First-principles data

| Formula | Symmetry | Functional | Computed band gap [eV] | experiment |
|---|---|---|---|---|
| AgCuF6 | R-3, #148 | HISS | 3.55 | - |
| ordered W0.5Mo0.5S2 | Amm2, #38 | HSE12s+SOC | 1.38 | W0.5Mo0.5S2 (alloy, P63/mmc): band gap 1.4 eV (photoluminescence at ambient conditions) |